[GGA-PBEsol] TaInS2 (No. 187), (11-20) surface plane, 10.0-Å-thick slab: computed E_g = 0.00 eV
[GGA-PBE] WGeSi (No. 63), (010) surface plane, 16.1-Å-thick slab: work function φ = 4.31 eV
[LDA+SOC] hafnium disulfide (No. 194), freestanding sheet, 4-layer: computed min. direct gap = 0.903 eV
[PBE+D4] HgZn2S2Se (No. 44), (100) surface plane, 5.9-Å-thick slab: electron affinity = 4.03 eV
[WC] CoAu (P4/mmm), (110) surface, 9.8 Å film: computed E_g = 0.00 eV
[GGA-PBE] Zr3SiO8 (No. 65), substitutional niobium impurity at the zirconium site (NbZr) (site 2 of 2), site fraction 1/6: net spin magnetisation per cell = 1 Bohr magnetons, maximum site-projected spin moment = 0.546 Bohr magnetons
[PBE+D3(BJ)] Sb2SeSTe (P2/m), Al substituting for Sb (next to 2 S, 1 Se and 3 Te), 1 in 16: unit cell dimension a = 6.995 Å, b lattice parameter = 4.052 Å, c lattice constant = 9.765 Å, average distance from the dopant site to its 6 nearest neighbors = 2.706 Å, relative change in volume per atom = -0.735 %
[LAK] C40 chromium disilicide, (0001) surface plane, 10.5-Å-thick slab: computed E_g = 0.00 eV; vs measured: bulk CrSi2 (P6222): band gap 0.3 eV (approximate value)
[LAK] SiGeO4 (Cmmm), (010) surface, 6.2 Å film (remark: doubtful: it includes the strain energy of another functional's geometry): E_surf = 1.02 J m⁻²
[r²SCAN] Ta2NbN3 (No. 44), (010) surface plane, 9.0-Å-thick slab: work function φ = 4.55 eV
[GGA-PBEsol] ordered In0.4Ga0.6N (No. 5), neutral nitrogen vacancy (VN) (site 2 of 3), 30-site supercell, all Δμ = 0 relative to the elemental phases: E_form = 2.44 eV
[GGA-PBEsol] magnesiochromite (magnesium chromite) (remark: not the ground state): electron effective mass m* = 1.00 m_e
[GGA-PBE] titanium dioxide (No. 62), (001) surface plane, 13.6-Å-thick slab: IP = 6.58 eV; vs measured: TiO2 (P42/mnm): ionisation energy 7.36 eV (single crystal, (001) face, photoelectron spectroscopy)
[GGA-PBEsol] Ti2SnGeO8 (Immm): volume = 10.6 Å³ per atom
[r2SCAN+D3(BJ)] Si2GeO6 (No. 5) (remark: doubtful: it includes the strain energy of another functional's geometry): mixing energy relative to SiO2 and GeO2 in the P3121 structure = 12.23 meV per atom
[r2SCAN+rVV10] ordered Sn0.375Si0.625 (No. 160), neutral silicon vacancy (VSi) (site 2 of 5), 32-atom simulation cell: average DOS within approximately ±0.4 eV of the Fermi level = 0.129 states/eV per atom